Computed values

1. ZrOs2 (P63/mmc), +2.4% biaxial strain in the (0001) plane, other dimensions held: LAK density of states N(E) averaged over approximately E_F ± 0.4 eV 0.896 states/eV per atom
2. Ge2Ga2Te5 (P-3m1), at 1 GPa: rVV10 theoretical bandgap energy 0.00 eV
3. Mn3MgLi2O8 (R-3m, rhombohedral), uniaxial strain ε = -1.2% along [0001]: PBEsol V/N 9.7 A^3/atom
4. Zr2W3Si4 (C2/m, monoclinic): r2SCAN density of states N(E) averaged over approximately E_F ± 0.2 eV 0.517 states/eV per atom
5. NbTaCN (P3m1, trigonal), ε_biax = +2.4% in the (0001) plane: PET-OMAD-S (machine-learned potential) (remark: doubtful: it relaxed to a cell whose proportions differ from the given one's by over 8%) energy relative to the unstrained structure 12.08 meV atom⁻¹, mean biaxial stress (tension positive) 2.607 GPa
6. ZrW2HfO8 (P2/m, monoclinic): r2SCAN density of states N(E) averaged over approximately E_F ± 0.4 eV 0.468 states/eV per atom
7. AgLi3 (Fm-3m, cubic), +2.4% biaxial strain in (001), no Poisson relaxation: PBEsol density of states N(E) averaged over approximately E_F ± 0.2 eV 0.376 states/eV per atom, Fermi velocity averaged over the Fermi surface 7.551 10⁵ m/s, energy relative to the unstrained structure 2.406 meV atom⁻¹, mean biaxial stress (tension positive) 1.255 GPa
8. kyanite (Al2SiO5): PET-MAD-S 1.6+D3(BJ) (machine-learned potential) bulk modulus B 184 GPa; vs experiment: bulk modulus 189 GPa (kyanite, isothermal, Birch-Murnaghan fit with pressure derivative 2.4, poorly constrained, synchrotron powder X-ray diffraction)
9. Cs2Mg2SbBi (P4mm): PBE V/N 38.7 A^3/atom
10. TiMg2GeO6 (R3, rhombohedral), ε_biax = -2.4% in the (10-10) plane: GW (G₀W₀@PBE) theoretical minimum vertical band gap 5.442 eV
11. NaSbTe2 (R-3m, rhombohedral), ε = +3.6% along [0001], all other strain components zero: GLLB-SC (remark: doubtful) hole conductivity effective mass (directional harmonic mean) 0.705 m_e
12. VNb2TaO10 (Pm, monoclinic): r2SCAN V/N 13.2 A^3/atom
13. Al5Ag2Ni (Pmm2, orthorhombic), ε_biax = +1.2% in the (001) plane: r2SCAN density of states N(E) averaged over approximately E_F ± 0.2 eV 0.305 states/eV per atom
14. PtHfS2Se2 (P2/m, monoclinic): PBE+D3(BJ) minimum first-shell distance around Hf 2.548 Å, longest center-to-vertex distance in the Hf coordination polyhedron 2.658 Å
15. NaI (Fm-3m), +0.8% biaxial strain in the (110) plane: PBEsol energy relative to the unstrained structure 0.145 meV atom⁻¹, mean biaxial stress (tension positive) 0.245 GPa
16. Mn2FePtPd4 (Pmm2): MACE-MPA-0 (machine-learned potential) (remark: not the ground state) E_form -0.24 eV atom⁻¹
17. LiNbO3 (C2/m): SevenNet-l3i5 (machine-learned potential) E_form -2.44 eV atom⁻¹; vs experiment: LiNbO3 (rhombohedral, R3c): formation enthalpy -1342 kJ/mol, or -2.782 eV/atom (powder, 298 K, oxide melt solution calorimetry with thermochemical cycle)
18. K6O2BrI (P4/mmm, tetragonal): r2SCAN hole conductivity effective mass (directional harmonic mean) 1.446 m_e
19. ZnHf2 (I4/mmm, tetragonal): PBE density of states N(E) averaged over approximately E_F ± 0.2 eV 0.718 states/eV per atom, Fermi velocity averaged over the Fermi surface 3.947 10⁵ m/s
20. Sc2InBN4 (Cm, monoclinic), ε_biax = +0.75% in the (010) plane: RPBE (remark: doubtful: this method may have relaxed the cell to another structure than the given one) theoretical bandgap energy 0.93 eV
21. zinc-blende germanium carbide (F-43m, cubic): PET-MAD-S 1.6+D3(BJ) (machine-learned potential) V/N 11.8 A^3/atom
22. LaNaO2 (R-3m), on the lattice of LaCuO2: PBEsol lowest q = 0 optical phonon frequency ν_opt (minus sign if imaginary) -158.7 cm^-1
23. CoCuGeSi (Pm): r2SCAN density of states N(E) averaged over approximately E_F ± 0.2 eV 0.323 states/eV per atom
24. NbCuNa2O4 (P-6m2, hexagonal), 1.5 GPa: PBE density of states N(E) averaged over approximately E_F ± 0.2 eV 0.213 states/eV per atom